Volume: calculated and measured

C7H7Cl2NO2S (P-1). Calculations give 11.08 Å³/atom with r²SCAN+rVV10. Experiment gives 12.02 Å³/atom (299 K, diffraction).

rhombohedral NdOF (R-3m). Calculations give 14.34 Å³/atom with GGA-PBEsol, 15.41 Å³/atom with MACE-MPA-0 (machine-learned potential), 14.93 Å³/atom with r2SCAN meta-GGA, 15.29 Å³/atom with GGA-PBE and 14.8 Å³/atom with r²SCAN+rVV10. In the lab it is 14.74 Å³/atom (diffraction).

Ba3Yb2O5Te (P4/mmm). Calculations give 20.53 Å³/atom with r2SCAN meta-GGA. Measurements give 20.34 Å³/atom (180 K, diffraction).

KTi3Si2O(PO4)6 (P-31c). Calculations give 13.9 Å³/atom with r²SCAN+U. In the lab it is 13.62 Å³/atom (diffraction).

C10H8Br2N2Pb (C2/c). Calculations give 13.23 Å³/atom with r²SCAN+rVV10. In the lab it is 13.90 Å³/atom (293 K, diffraction).

C15 HfCo2 (Fd-3m). Calculations give 14.91 Å³/atom with PBE0, 12.93 Å³/atom with GGA-PBEsol, 12.53 Å³/atom with DFT-LDA, 13.6 Å³/atom with GGA-PBE and 14.91 Å³/atom with HSE06 hybrid DFT. Experiment gives 13.68 Å³/atom (diffraction).

Cs2KMn(CN)6 (P21/c). Calculations give 22.11 Å³/atom with r2SCAN meta-GGA. Measurements give 21.67 Å³/atom (10 K, diffraction).

CsCl-type SrCd. Calculations give 33.66 Å³/atom with GGA-PBE, 31.48 Å³/atom with GGA-PBEsol, 32.98 Å³/atom with r2SCAN meta-GGA, 33.1 Å³/atom with RPBE and 33.87 Å³/atom with CHGNet 0.3.0 (machine-learned potential). Measurements give 32.07 Å³/atom (diffraction).